DFT results

| formula | space group | case | observed | method | remark | result |
|---|---|---|---|---|---|---|
| GaAlN2 | R-3m | - | - | hybrid DFT (HSE06) | - | theoretical band gap Eg 3.4 eV |
| tetragonal Ba4Pd8PN3Sb4 | I4mm, No. 107 | - | - | DFT (PBE) | doubtful: it includes the strain energy of another functional's geometry | alloy formation enthalpy from the P4mm parent compounds BaPd2PSb and BaPd2NSb 27.92 meV atom⁻¹ |
| trigonal EuCd2As2 | P-3m1, No. 164 | Ba substituting for Eu (Ba_Eu), 1 in 6 | - | DFT (r2SCAN) | doubtful: it includes the strain energy of another functional's geometry | substitution energy E_sub 0.1 eV |
| rhombohedral ordered AlP0.5As0.5 | R3m, No. 160 | Ge substituting for P (Ge_P), under +1.2% of biaxial strain in the (0001) plane ({111} on the underlying cubic axes), 1 in 7 | - | hybrid DFT (HSE06) | - | theoretical maximum gap around the Fermi energy 1.314 eV; theoretical HOMO-LUMO gap 0.359 eV; maximum spin magnetic moment on a single atom 0.221 μB |
| Cu3Ti-type Cu3Sn (100) | - | 4.3 Å film | - | DFT (PBEsol) | - | mean nearest-neighbor separation 2.593 Å; separation of the film's two opposite outermost atomic planes 2.625 Å; smallest interatomic separation 2.533 Å |
| B1 YN (110) | - | 6.9 Å film | - | DFT (PBEsol) | - | surface energy σ 2.2 J/m^2 |
| orthorhombic ordered Cu3Sn0.5Ge0.5 | Pmm2, No. 25 | - | - | DFT (PBEsol) | - | DOS near EF (about ±0.4 eV) 0.258 states/eV per atom |
| Cd2PCl | P3m1 | sheet, 1 layer | - | PBEsol+D3 | doubtful | electron affinity 4.2 eV |
| orthorhombic Ta3CN2 (010) | Amm2, No. 38 | 4.6 Å film | - | DFT (r2SCAN) | - | electron work function 4.4 eV |
| tetragonal Pt6ZnAl | P4/mmm, No. 123 | - | - | DFT (PBEsol) | - | DOS near EF (about ±0.4 eV) 0.681 states/eV per atom |
| 3R-WS2 | - | 2D sheet, 5 layers | WS2 (R3m): ionisation energy = 5.74 eV (film, 1 layer) | optB88-vdW | doubtful | E_vac − E_VBM 5.2 eV |
| hexagonal TaN (10-10) | P63/mmc, No. 194 | 5.0 Å film | TaN (phase not stated): work function = 4.3 eV (film, approximate, gate metal) | DFT (PBEsol) | - | electron work function 4.5 eV |
| K2PdCl4 | P4/mmm | neutral K vacancy, under +0.75% of biaxial strain in the (001) plane, 28-atom cell | undoped K2PdCl4 (P4/mmm): optical gap = 1.83 eV (single crystal, 8 K, optical absorption) | HSEsol | - | theoretical maximum gap around the Fermi energy 2.652 eV; net μ_spin per cell 1 μB; maximum spin magnetic moment on a single atom 0.124 μB |
| HfTaSi | Fmmm | (110) surface, 4.5 Å film | - | DFT (PBE) | - | surface energy σ 2.2 J/m^2 |
| rhombohedral Cu3TeS3Cl | R3m, No. 160 | neutral Te-site vacancy (V_Te), 32-atom cell, from the pure elements | - | DFT (PBEsol) | - | ΔEf 1.7 eV |
| ZrS2 | - | neutral Zr vacancy in a sheet, under -0.75% of biaxial strain in its plane, 36-atom cell, S-rich | - | DFT (PBEsol) | - | ΔEf 4.8 eV |
| tetragonal ordered HgSe0.8Te0.2 (100) | I-4m2, No. 119 | 8.8 Å film | - | PBEsol+D3 | - | theoretical band gap Eg 0.8 eV |
| orthorhombic InGa2PSb2 (010) | Imm2, No. 44 | 8.6 Å film | - | hybrid DFT (HSE06) | - | electron affinity 4.0 eV |
| Ge4H | - | 2D sheet, with F for the outermost H | - | DFT (PBE) | - | electron affinity 6.8 eV |
| monoclinic YScInN3 | C2/m, No. 12 | - | - | PET-OMat-S (machine-learned potential) | - | volume per atom 13 Å³/atom |
| pyrite-type SnO2 (001) | Pa-3, No. 205 | 7.7 Å film | - | MACE-MPA-0 (machine-learned potential) | - | surface energy σ 1.4 J/m^2 |
| PbSnS2 | R-3m | (11-20) surface, 4.2 Å film | - | HSEsol | - | electron affinity 3.2 eV |
| cubic SrTiO3 | Pm-3m, No. 221 | - | band gap = 3.2 eV (298 K) | hybrid DFT (HSE06) | - | theoretical band gap Eg 3.4 eV |
| rhombohedral MgCuO3 | R-3, No. 148 | - | - | PET-OMat-S (machine-learned potential) | - | volume per atom 10 Å³/atom |